DFT results

1. triclinic Zr3HfS8 [P1, no. 1], -2.4% axial strain along [100] at fixed cross-section: CHGNet 0.3.0 (machine-learned potential) energy relative to the unstrained structure 2.847 meV/atom, longitudinal stress in uniaxial tension (+) or compression (−) -1.793 GPa
2. rhombohedral Ge3Si3N8 [R3, no. 146]: DFT-PBE shear modulus (VRH average) 122.1 GPa, isotropic Young's modulus in the Voigt–Reuss–Hill (VRH) scheme 308.7 GPa, C11 410.7 GPa, C12 133.5 GPa, C13 104.9 GPa
3. FeScCl6, two-dimensional (2D) nanosheet, -1% in-plane biaxial strain: MACE-MPA-0 (machine-learned potential) energy relative to the unstrained structure 0.735 meV/atom, average in-plane stress (tensile positive) -0.264 N/m
4. beta-TaNO [P21/c]: DFT-PBE length of lattice vector a 5.004 angstrom, b-axis length 5.062 angstrom, lattice constant c 5.222 angstrom, ρ 10.75 g/cc, ⟨dNN⟩ 2.034 angstrom, lattice parameter β (conventional cell) 99.72 deg [measured: a = 4.968, b = 5.037, c = 5.185 Å (powder, on the paper's own axes)]
5. tetragonal Cu2SrO2 [I41/amd, no. 141], ε_biax = +1.6% in the (001) plane, all other strains zero: rigid-ion Morse (force field) (remark: doubtful: it relaxed to a cell whose proportions differ from the given one's by over 8%) energy relative to the unstrained structure 2.459 meV/atom, half-trace of the in-plane stress tensor (compression negative) 1.723 GPa
6. orthorhombic Hf3CN2 [Immm, no. 71]: LAK density of states N(E) averaged over approximately EF ± 0.2 eV 0.240 states/eV per atom
7. trigonal TiSi7C8 [P3m1, no. 156]: GFN1-xTB (tight binding) computed band gap Eg 0.33 eV
8. CsCl-type ZrCu, biaxial ε∥ = +2%, (111) plane: EAM (force field) energy relative to the unstrained structure 9.611 meV/atom, half-trace of the in-plane stress tensor (compression negative) 4.401 GPa
9. B2PN [P-4m2], -1.6% biaxial strain in the (001) plane: GW (G0W0@PBE) computed band gap Eg 1.24 eV
10. hexagonal Ru3LaGeSi [P6/mmm, no. 191]: SevenNet-l3i5 (machine-learned potential) heat of formation -0.59 eV atom⁻¹
11. cubic PdSe2 [Pa-3, no. 205], starting from the Pbca phase: vdW-DF-C09 density of states N(E) averaged over approximately EF ± 0.4 eV 0.574 states/eV per atom, shear modulus (VRH average) 24.90 GPa, isotropic Young's modulus in the Voigt–Reuss–Hill (VRH) scheme 68.47 GPa, C11 121.0 GPa, C12 76.45 GPa, C44 26.84 GPa
12. tetragonal SiSn [I-4m2, no. 119]: DFT-PBEsol heat of formation 0.27 eV atom⁻¹
13. B2 AlRu: DFT (LDA) density of states N(E) averaged over approximately EF ± 0.2 eV 0.752 states/eV per atom, ⟨vF⟩ 5.828 10⁵ m/s, shear modulus (VRH average) 119.9 GPa, isotropic Young's modulus in the Voigt–Reuss–Hill (VRH) scheme 306.9 GPa, C11 359.4 GPa, C12 168.5 GPa [measured: shear modulus 106 GPa (polycrystal, experimental column of Table 8), Young's modulus 267 GPa (B2)]
14. tetragonal Al2Au2Pr [P4/nmm, no. 129], biaxial ε∥ = -1.5%, (110) plane: DFT-PBEsol largest atomic spin magnetic moment 2.014 μ_B, half-trace of the in-plane stress tensor (compression negative) -2.315 GPa
15. rhombohedral Al2AsSb [R3m, no. 160], -1.5% strain applied along the [0001] axis: DFT-PBEsol (remark: without LO-TO splitting) highest optical phonon frequency at Γ 362 1/cm
16. hexagonal RuTaN2 [P-6m2, no. 187]: DFT (LDA) density of states N(E) averaged over approximately EF ± 0.2 eV 0.884 states/eV per atom, ⟨vF⟩ 2.606 10⁵ m/s
17. hexagonal Ag2Co3Eu [P6/mmm, no. 191]: DFT-PBEsol ρ 9.383 g/cc, ⟨dNN⟩ 2.624 angstrom, length of lattice vector a 5.053 angstrom, lattice constant c 4.357 angstrom, mean bond length between the Eu site and its 18 nearest neighbours 3.197 angstrom
18. rhombohedral TaLaPb2O6 [R-3, no. 148]: HSE06@PBE computed band gap Eg 4.04 eV
19. wurtzite ZnSe: HSE06@PBE computed band gap Eg 2.15 eV [measured: band gap 2.8 eV (wurtzite, 0 K, direct)]
20. tetragonal YLiSi2O6 [P4/mmm, no. 123], pressure: 4 GPa: DFT-PBEsol V/N 8.8 Å³/atom
21. Ga4Al2P5As [Pmm2], at 3 GPa: r²SCAN0+D4 computed band gap Eg 2.87 eV
22. orthorhombic VTiTa2C4 [Pmmm, no. 47]: LAK computed band gap Eg 0.00 eV
23. tetragonal NbHf2VO8 [I-4, no. 82]: AM05 largest atomic spin magnetic moment 1.433 μ_B
24. monoclinic AlIn3Sb4 [Pm, no. 6], +2% strain applied along the [100] axis: DFT-PBE length of lattice vector a 8.139 angstrom, b-axis length 4.574 angstrom, lattice constant c 15.13 angstrom, ρ 5.063 g/cc, ⟨dNN⟩ 2.804 angstrom, smallest first-neighbour distance of aluminum 2.726 angstrom